ScAgGe in F-43m | hybrid DFT (HSE06) | theoretical electronic band gap 0.00 eV
Ge<sub>2</sub>SiO<sub>6</sub> in P4<sub>2</sub>/mnm, tetragonal | hybrid DFT (HSE06) | theoretical electronic band gap 4.81 eV
Pb<sub>3</sub>Rh<sub>3</sub>Ba in R-3m, rhombohedral | DFT (r2SCAN) | theoretical electronic band gap 0.00 eV
CaGeO<sub>3</sub> perovskite in Pnma, orthorhombic | hybrid DFT (HSE06) | theoretical electronic band gap 3.89 eV
Bi<sub>2</sub>Ca<sub>2</sub>TeCl<sub>5</sub> in R-3m, rhombohedral | hybrid DFT (HSE06) | theoretical electronic band gap 0.53 eV
CuKF<sub>2</sub> in I4<sub>1</sub>/amd, tetragonal | hybrid DFT (HSE06) | theoretical electronic band gap 3.45 eV
Cs3AuSn2 in I-42m | hybrid DFT (HSE06) | theoretical electronic band gap 1.26 eV
Tc2N in P63/mmc | DFT (r2SCAN) | theoretical electronic band gap 0.00 eV
LuOBr in P4/nmm | G0W0 with spin-orbit coupling | theoretical electronic band gap 6.38 eV
Ir<sub>4</sub>Fe<sub>2</sub>Sc<sub>2</sub>B in P4/mmm, tetragonal | DFT (r2SCAN) | theoretical electronic band gap 0.00 eV
LuSBr in Pmmn, orthorhombic | r²SCANh | theoretical electronic band gap 3.92 eV
Y<sub>2</sub>B<sub>3</sub>C<sub>5</sub> in Amm2, orthorhombic | DFT-PBE | theoretical electronic band gap 0.00 eV
Na2Mn2As2O7(AsO4) in P1 | r²SCAN+U | theoretical electronic band gap 0.60 eV
Sr<sub>2</sub>Sb<sub>2</sub>O<sub>2</sub>S<sub>3</sub> in P2/c, monoclinic | hybrid DFT (HSE06) | theoretical electronic band gap 2.16 eV; vs observed: Sr2Sb2O2S3 (P21/c): band gap 2.44 eV (powder, diffuse reflectance)
Li6Hg2S5 in C2/m | hybrid DFT (HSE06) | theoretical electronic band gap 3.63 eV
ErSF in P6<sub>3</sub>mc, hexagonal | DFT-PBE (remark: 4f levels left out) | theoretical electronic band gap 2.47 eV